First-principles data

rhombohedral AgTaO3 (#161) / MACE-MPA-0+D3(BJ) (machine-learned potential) / cell volume per atom: 12.3 Å³ per atom; vs experiment: volume 12.10 Å³/atom (diffraction)
titanium tin sulfide (TiSnS4) (#164), biaxially strained by +0.8% in the (0001) plane / DFT (LDA) / cell volume per atom: 19.9 Å³ per atom
ordered Ge0.75Si0.25O2 (#71), -1.2% [100] uniaxial strain / rigid-ion Morse (force field) / cell volume per atom: 9.1 Å³ per atom
GeSi2O6 (#21), +0.5% [001] uniaxial strain / rigid-ion Morse (force field) / cell volume per atom: 14.9 Å³ per atom
Cs2Cu2Cl3Br3 (Cm) / PET-OMat-S (machine-learned potential) / cell volume per atom: 31.1 Å³ per atom
Pd3Ag3Sn2 intermetallic (#166) / PET-OMat-S (machine-learned potential) / cell volume per atom: 18.0 Å³ per atom
ordered Ga0.5In0.5As (#156) / DFT-PBEsol / cell volume per atom: 25.4 Å³ per atom
LaTaP2Cl2 (#166), at 6 GPa / PET-OMat-S (machine-learned potential) / cell volume per atom: 21.3 Å³ per atom
Zr4Nb2C3N3 (P3m1) / PET-OMat-S (machine-learned potential) / cell volume per atom: 12.1 Å³ per atom
CuGaSSe (#9) / PET-OMat-S+D3(BJ) (machine-learned potential) / cell volume per atom: 20.0 Å³ per atom
ordered Si0.5Ge0.5 (#156) / GFN1-xTB (tight binding) / cell volume per atom: 23.0 Å³ per atom
Si2CGe (#115), biaxially strained by +1% in the (001) plane / PET-OMAD-S (machine-learned potential) / cell volume per atom: 15.2 Å³ per atom
barium strontium zirconium oxide (BaSrZr2O6) (#38), biaxially strained by +1.2% in the (001) plane / rigid-ion Morse (force field) (remark: doubtful) / cell volume per atom: 14.8 Å³ per atom
CsO3Cl (#31) / DFT (LDA) / cell volume per atom: 16.8 Å³ per atom; vs experiment: CsO3Cl (R3m): volume 19.67 Å³/atom (298 K, diffraction)
lead zirconium titanium oxide (Pb3ZrTi2O9) (#35), at 5 GPa / DFT-PBE / cell volume per atom: 13.2 Å³ per atom
Hf3Si3N8 (#44) / DFT (LDA) / cell volume per atom: 10.9 Å³ per atom
AlBN2 (#189) / rev-vdW-DF2 / cell volume per atom: 11.1 Å³ per atom
gallium aluminum phosphide (Ga5AlP6) (#8) / DFT-PBEsol / cell volume per atom: 20.1 Å³ per atom
Pt2Si (P-62m), at 5 GPa / DFT-PBEsol / cell volume per atom: 14.1 Å³ per atom; vs experiment: Pt2Si (I4/mmm) at ambient pressure: volume 15.49 Å³/atom (diffraction)
lithium tantalum vanadium oxide (Li2TaVO6) (#146) / DFT-PBE / cell volume per atom: 10.3 Å³ per atom
Au2S (Pn-3m), at 6 GPa / DFT-PBEsol (remark: doubtful) / cell volume per atom: 22.9 Å³ per atom; vs experiment: Au2S (Pn-3m) at ambient pressure: volume 21.09 Å³/atom (diffraction)
beryllium zinc telluride (BeZn3Te4) (#8), +3% [001] uniaxial strain / DFT-PBE / cell volume per atom: 28.1 Å³ per atom
strontium hafnium oxide (SrHfO3) (#74), biaxially strained by -3% in the (001) plane / PET-MAD-S 1.6 (machine-learned potential) / cell volume per atom: 13.1 Å³ per atom
ordered Hf0.5Zr0.5O2 (#119) / PET-OMat-S (machine-learned potential) / cell volume per atom: 14.4 Å³ per atom
ZrSi3C2Ge2 (#160) / DFT-PBE / cell volume per atom: 15.3 Å³ per atom
ordered PtGe0.5Si0.5 (#26), biaxially strained by +2% in the (001) plane / DFT-PBE / cell volume per atom: 16.6 Å³ per atom
SnNbSe2Te2 (#156) / rev-vdW-DF2 / cell volume per atom: 27.7 Å³ per atom
copper indium gold sulfide (Cu6InAuS4) (#148) / DFT-PBEsol / cell volume per atom: 16.0 Å³ per atom
SnZrO3 (P4mm) / RPBE / cell volume per atom: 15.6 Å³ per atom
InBN2 (R32), at 8 GPa / rev-vdW-DF2 / cell volume per atom: 11.5 Å³ per atom
LiCaGa intermetallic (#187), biaxially strained by -0.8% in the (0001) plane / PET-OMat-S (machine-learned potential) / cell volume per atom: 23.4 Å³ per atom
ordered Ge2.5Si0.5N4 (#82), biaxially strained by -1.2% in the (001) plane / DFT-PBEsol / cell volume per atom: 10.9 Å³ per atom